First-principles data

[GGA-PBEsol] LiZn2Tl (I4/mmm): density of states within about 0.2 eV of the Fermi energy = 0.323 states/eV per atom, average band velocity magnitude at EF = 10.92 10⁵ m/s
[CHGNet 0.3.0 (machine-learned potential)] K2Ni3SbO8 (R-3m, #166): volume per atom = 13.5 Å³/atom
[optB88-vdW] InGaAlSb3 (indium gallium aluminum antimonide) (P3m1, #156): elastic stiffness coefficient c44 = 21.61 GPa, Poisson's ratio (Voigt–Reuss–Hill average) = 0.260, empirical-model Hv = 3.593 GPa, longitudinal wave velocity of the polycrystalline aggregate = 3.870 km s⁻¹, S-wave velocity of the polycrystalline material = 2.205 km s⁻¹, θD from elastic constants = 228.4 K
[PBE+D3(BJ)] Ba-Sr-Al compound BaSrAl8 (Cmmm, #65) (remark: doubtful: it includes the strain energy of another functional's geometry): formation energy from the elements = -0.20 eV atom⁻¹
[Stillinger-Weber (force field)] Hg3Zn3STe5 (P3m1): lowest optical phonon frequency at Γ (imaginary shown as negative) = 22.06 1/cm
[MACE-MPA-0 (machine-learned potential)] Ca2ZrHfO6 (P4/mmm): volume per atom = 14.1 Å³/atom
[LDA] rhombohedral K2Sn2O3 (R-3m): average electron effective mass = 0.21 m₀
[GGA-PBEsol] KFeBr4 (potassium iron bromide) (P4/mmm, #123): formation energy from the elements = -0.89 eV atom⁻¹
[GGA-PBE] ScIn3B3 (R3m), +4.5% biaxial strain in the (0001) plane, other dimensions held: density of states within about 0.2 eV of the Fermi energy = 0.411 states/eV per atom
[GGA-PBE] TiReS4 (P-6m2): density of states within about 0.2 eV of the Fermi energy = 0.714 states/eV per atom
[PET-OMat-S (machine-learned potential)] SbBr4 (Cmmm, #65) (remark: doubtful: it includes the strain energy of another functional's geometry): formation energy from the elements = -0.60 eV atom⁻¹
[GGA-PBEsol] K4PbP2 (potassium lead phosphide) (R-3m, #166): lowest optical phonon frequency at Γ (imaginary shown as negative) = -120.1 1/cm
[GGA-PBEsol] CdZnF4 (cadmium zinc fluoride), 2D sheet, uniaxial Δa/a0 = +3.6% at fixed transverse dimensions, with a the shortest lattice vector: average electron effective mass = 0.55 m₀
[PET-OMAD-S+D3(BJ) (machine-learned potential)] Ge3Si3N8 (R-3m, #166): bulk elastic modulus = 270 GPa
[GGA-PBEsol] SiS2 (C2, #5): average distance from the S site to its 2 nearest neighbors = 2.146 Å
[MACE-MPA-0 (machine-learned potential)] Sc3GaAlN5 (scandium gallium aluminum nitride) (Cm, #8) (remark: without LO-TO splitting): maximum zone-center phonon frequency (no LO-TO splitting) = 610 1/cm
[LDA] Sb4S3Se3 (Pm, #6), [010] axis strained uniaxially by +0.5%: orientationally averaged effective hole mass (harmonic average) = 0.934 m₀
[LDA] Cs2TlNiF6 (cesium thallium nickel fluoride) (Fm-3m, #225), under an applied pressure of 10 GPa: volume per atom = 14.7 Å³/atom
[GLLB-SC] Mg3STe2 (P3m1): average electron effective mass = 0.27 m₀
[RPBE] SnSi3 (R3m), +3% uniaxial strain along [0001], other dimensions held (remark: doubtful: the gap is so narrow that the bands may be crossed or inverted): theoretical bandgap energy = 0.11 eV
[HSE06@PBE] MoS3 (molybdenum sulfide), 2D sheet: E_vac − E_CBM = 4.90 eV
[PBE0] KAlTe2 (potassium aluminum telluride) (I4/mcm, #140), +2% biaxial strain parallel to (001): theoretical bandgap energy = 3.08 eV
[MACE-MPA-0 (machine-learned potential)] MnSnBi (Fmmm), -1.5% biaxial strain in the (010) plane: strain-induced change in total energy = 3.414 meV/atom, mean biaxial stress (tension positive) = -1.679 GPa
[GGA-PBE] CaB2SnO6 (R-3), -0.5% biaxial strain in the (10-10) plane: average electron effective mass = 0.71 m₀
[mBJ] BiScO3 (bismuth scandium oxide) (R3c, #161), -1.5% biaxial strain parallel to (0001): average electron effective mass = 0.72 m₀
[GGA-PBEsol] Cu3In2AlO6 (copper indium aluminum oxide) (C2/m, #12), +2% biaxial strain parallel to (001): volume per atom = 12.6 Å³/atom
[LDA] WMoTe4 (tungsten molybdenum telluride), 2D sheet: E_vac − E_CBM = 3.85 eV
[SevenNet-l3i5 (machine-learned potential)] Hf3TiS8 (hafnium titanium sulfide) (P-4m2, #115): volume per atom = 20.2 Å³/atom
[MACE-MPA-0 (machine-learned potential)] FeCr3S8 (R-3): elastic stiffness coefficient c44 = 80.20 GPa, Poisson's ratio (Voigt–Reuss–Hill average) = 0.185, longitudinal wave velocity of the polycrystalline aggregate = 6.543 km s⁻¹, S-wave velocity of the polycrystalline material = 4.066 km s⁻¹, θD from elastic constants = 541.5 K
[GGA-PBE] PtGe2 (platinum germanide) (Pnnm, #58): unit cell dimension a = 5.830 Å, cell length b = 6.267 Å, c-axis length = 2.991 Å, mass density = 10.34 g cm⁻³, mean nearest-neighbor separation = 2.533 Å, shortest interatomic distance involving Pt = 2.533 Å [experiment: a = 5.779, b = 6.197, c = 2.914 Å (diffraction, on the paper's own axes)]
[GFN1-xTB (tight binding)] Nb5S4 (I4/m): elastic stiffness coefficient c33 = 112.5 GPa, elastic stiffness coefficient c44 = 43.64 GPa, Poisson's ratio (Voigt–Reuss–Hill average) = 0.286, longitudinal wave velocity of the polycrystalline aggregate = 4.099 km s⁻¹, S-wave velocity of the polycrystalline material = 2.245 km s⁻¹, θD from elastic constants = 287.3 K
[r²SCAN] Ti3MoSi4 (titanium molybdenum silicide) (Pmmm, #47): volume per atom = 14.4 Å³/atom